{"compound": "Al2Ta", "space_group": "P6/mmm", "method": "SevenNet-l3i5 (machine-learned potential)", "frequency of the lowest Γ-point optical mode (negative values denote imaginary frequencies) [1/cm]": 139.4}
{"compound": "Pt2Se4Te2Ti", "space_group": "P-3m1", "system": "uniaxial [11-20] strain of -1%", "method": "rVV10", "frequency of the lowest Γ-point optical mode (negative values denote imaginary frequencies) [1/cm]": 25.22}
{"compound": "CuGaLaNi", "space_group": "R3m", "system": "uniaxial [1-100] strain of -3%", "method": "MACE-MPA-0 (machine-learned potential)", "volume per atom [Å³ per atom]": 18.9}
{"compound": "AgNiPtW", "space_group": "I-4m2", "system": "in the WRhPtNi lattice", "method": "r²SCAN+rVV10", "magnetization M [μB/atom]": 0.00}
{"compound": "BaHgSe2", "space_group": "Amm2", "system": "uniaxial [100] strain of +2%", "method": "GGA-PBEsol", "volume per atom [Å³ per atom]": 30.5, "expt.": "unstrained BaHgSe2 (Pmc21): volume = 30.76 Å³/atom (153 K, diffraction)"}
{"compound": "rock-salt ScS", "space_group": "Fm-3m", "system": "+2.4% uniaxial strain along [110]", "method": "HSEsol", "electronic DOS in a window of about ±0.2 eV centered on the Fermi energy [states/eV per atom]": 0.400, "mean Fermi speed [10⁵ m/s]": 9.285, "ΔE vs. the undeformed cell [meV/atom]": 3.942, "applied uniaxial stress (σ > 0 for tension) [GPa]": 2.815}
{"compound": "RhW4", "space_group": "I4/m", "method": "GGA-PBEsol", "electronic DOS in a window of about ±0.2 eV centered on the Fermi energy [states/eV per atom]": 1.057, "G_Hill [GPa]": 102.1, "E_VRH [GPa]": 275.8, "elastic modulus C11 [GPa]": 448.9, "elastic modulus C12 [GPa]": 197.5, "elastic modulus C13 [GPa]": 270.2}
{"compound": "AlC2Nb2W", "space_group": "P6_3mc", "method": "WC", "electronic DOS in a window of about ±0.4 eV centered on the Fermi energy [states/eV per atom]": 0.401}
{"compound": "Cu3In", "space_group": "Pm-3m", "method": "GGA-PBEsol", "formation energy from the elements [eV/atom]": 0.03}
{"compound": "Al2HfPd", "space_group": "P4/mmm", "method": "GGA-PBEsol", "frequency of the lowest Γ-point optical mode (negative values denote imaginary frequencies) [1/cm]": 113.6, "ρph(300 K) in the ab plane [μΩ·cm]": 12.73, "ρph(300 K) along c [μΩ·cm]": 14.67, "total EPC strength λ": 0.317, "electron mean free path at 300 K [nm]": 9.543}
{"compound": "MoPtS2Te2", "space_group": "P3m1", "method": "r²SCAN+rVV10", "frequency of the lowest Γ-point optical mode (negative values denote imaginary frequencies) [1/cm]": 27.27}
{"compound": "Co2In3Ni", "space_group": "C2/m", "method": "PET-OMat-S (machine-learned potential)", "formation energy from the elements [eV/atom]": 0.20}
{"compound": "LaZnGe", "space_group": "P4/nmm", "method": "WC", "computed electronic band gap [eV]": 0.00}
{"compound": "CN2RuTa2", "space_group": "Pm", "method": "r²SCAN+SOC", "computed electronic band gap [eV]": 0.00}
{"compound": "Ge2Mo5Si3", "space_group": "P4/mmm", "method": "PET-OMAD-S (machine-learned potential)", "remark": "without LO-TO splitting", "ω_max(Γ) [1/cm]": 311}
{"compound": "Al2AuGaLa", "space_group": "Imm2", "method": "r²SCAN", "volumetric mass density [g/cc]": 7.370, "nearest-neighbor distance averaged over all atoms [Å]": 2.679, "unit-cell parameter a [Å]": 4.354, "lattice parameter b [Å]": 4.406, "unit-cell parameter c [Å]": 10.80, "mean bond length between the Au site and its 5 nearest neighbours [Å]": 2.559}